DFT results

orthorhombic Ca7SiN6 (Pbcn, No. 60), (111)-oriented surface by DFT-r2SCAN => surface energy 1.20 J/m²
tetragonal MgGeAs2 (I-42d, No. 122) by DD-r2SCANH with spin-orbit coupling => calculated band gap 1.61 eV
hexagonal Hf2Cr3Si (P63/mmc, No. 194) by DFT-r2SCAN => bulk modulus 130 GPa
orthorhombic Ba4InTaO8 (Cmmm, No. 65), pair: In Ta by a learned potential, in random cells that it relaxed and DFT didn't => ordering energy by a learned potential, in cells that it relaxed and DFT didn't 20 meV per atom
γ-In2Se3 by r2SCAN+rVV10 => formation energy -0.67 eV per atom [lab value: In2Se3 (hexagonal): formation enthalpy -343 kJ/mol]
HfZr2Si2 (P4/mbm), (111) surface by DFT-r2SCAN => work function 4.08 eV
K6Ti2O7 (P21/c) by DFT-HSE06 (remark: without LO-TO splitting) => highest zone-center phonon frequency 833 cm⁻¹
Tm3S4 (Cmmm) by r2SCAN+rVV10 => least plasma energy over polarisations 3.47 eV, ratio of the second-greatest to the greatest of the three principal plasma energies 0.98, share of sunlight that a flat surface absorbs 59 %, transmittance of daylight through a film 10 nm thick 90 %, plasmonic quality −ε1/ε2 at 633 nm 0.00, reflectance at 633 nm 6 %
trigonal BaMg5As4 (P-3m1, No. 164) by DFT-HSE06 => calculated least direct gap 1.78 eV
Al4GeO8 (C2/m) by DFT-r2SCAN => lattice thermal conductivity in its best direction at 300 K by the Boltzmann equation in r2SCAN 41.37 W/(m K)
hexagonal Ni2TiSi (P63/mmc, No. 194), (10-16)-oriented surface, ISPIN = 1 by DFT-r2SCAN => surface energy 2.48 J/m²
cubic perovskite BaSiO3 (Pm-3m, No. 221) by DFT-r2SCAN => volume 10.9 Å³ per atom
rhombohedral VAs6O12 (R-3, No. 148) by Meep, on r2SCAN => wire-grid extinction ratio at 365 nm 10.4 dB, wire-grid transmittance at 365 nm 69 %
monoclinic Ce5Hf2O12 (C2/m, No. 12) by DFT-r2SCAN => density 7.21 g/cm³, energy above competing phases 34 meV/atom, cohesive energy 7.26 eV/atom
La2Rh2Sn (P4/mbm) by DFT-r2SCAN => resistivity times mean free path 18.7 10⁻¹⁶ Ω m², resistivity times mean free path, along the best axis 15.7 10⁻¹⁶ Ω m², resistivity times mean free path, along the worst axis 20.6 10⁻¹⁶ Ω m², spin polarisation of the current, negative for the minority spin 0.00 %
alpha-BiB3O6 (C2) by DFT-r2SCAN => volume 11.4 Å³ per atom [lab value: volume 11.13 Å³/atom (diffraction)]
CaSeO4 (Pbcn) by DFT-r2SCAN => density 4.05 g/cm³, energy above competing phases 180 meV/atom, cohesive energy 4.28 eV/atom [lab value: CaSeO4 (tetragonal, I41/a): density 3.93 g/cm³]
orthorhombic Sc3Cu (Pnma, No. 62), (111)-oriented surface by DFT-r2SCAN => surface energy 1.54 J/m²
A15 Mo3Ga (Pm-3n, No. 223) by DFT-r2SCAN => spin polarisation of the current, negative for the minority spin 0.00 %, lowest plasma frequency of any direction 4.33 eV, highest plasma frequency of any direction 4.33 eV, resistivity times mean free path 13.3 10⁻¹⁶ Ω m², resistivity times mean free path, along the best axis 13.3 10⁻¹⁶ Ω m², resistivity times mean free path, along the worst axis 13.3 10⁻¹⁶ Ω m²
CuIn5S8 thiospinel by a fit to the RPA's screening (on r2SCAN's bands) => inverse range of the screening 1.27 Å⁻¹
monoclinic Li4Sn5O12 (C2/c, No. 15) by r2SCAN+U => density 5.38 g/cm³, energy above competing phases 35 meV/atom
orthorhombic Ba3CdGa (Cmcm, No. 63) by G0W0@r2SCAN => lifetime of electrons at 2 eV by G0W0 3.5 fs, inelastic mean free path of electrons at 2 eV by G0W0 0.8 nm, inelastic mean free path of electrons at 5 eV by G0W0 0.3 nm, lifetime of holes at 2 eV by G0W0 1.3 fs, inelastic mean free path of holes at 2 eV by G0W0 0.5 nm
Y3As2Se (Immm) by DFT-r2SCAN => bulk modulus 83 GPa
Y2Pt3Ge5 (Cmc21) by DFT-r2SCAN => density 10.22 g/cm³, energy above competing phases 42 meV/atom, cohesive energy 5.28 eV/atom, states at Fermi level 0.27 per eV per atom
tetragonal Sc4Mg3Cu (P4/mmm, No. 123) by isotropic Eliashberg theory in PBEsol => superconducting temperature by isotropic Eliashberg theory 0.2 K
tetragonal Cu13Al3 (P4/mmm, No. 123), (001)-oriented surface by DFT-r2SCAN => surface energy 1.72 J/m²
Co4Zn (I4/m) by DFT-r2SCAN => density 8.89 g/cm³, energy above competing phases 63 meV/atom, cohesive energy 4.04 eV/atom
rhombohedral TeO3 (R-3c, No. 167), wavelength: 193, thickness: 2000, diameter: 80, bias: 5, gap: HSE06, bands: semilocal by HSE06, with r2SCAN's spin-orbit correction => calculated band gap in the photodiode 2.94 eV
Ba5Nb2O9(O2) (C2/c), (021) surface by r2SCAN+rVV10 => surface energy 1.00 J/m²
Ca2TeCl2 (R-3m) by HSE06+D3 => volume 28.2 Å³ per atom
Ni2GeO4 (Fd-3m), temperature: 300, grain: 50 by DFT-PBEsol (remark: without scattering by spins) => lattice thermal conductivity in its best direction at 300 K by the Boltzmann equation in PBEsol 31.29 W/(m K), mean lattice thermal conductivity with one isotope of each element at 300 K by the Boltzmann equation in PBEsol 32.20 W/(m K), lattice thermal conductivity along a at 300 K by the Boltzmann equation in PBEsol 31.29 W/(m K), lattice thermal conductivity along b at 300 K by the Boltzmann equation in PBEsol 31.29 W/(m K), lattice thermal conductivity along c at 300 K by the Boltzmann equation in PBEsol 31.29 W/(m K)
Ti2VO5 (C2/c), (31-4) surface by r2SCAN+U => surface energy 1.35 J/m²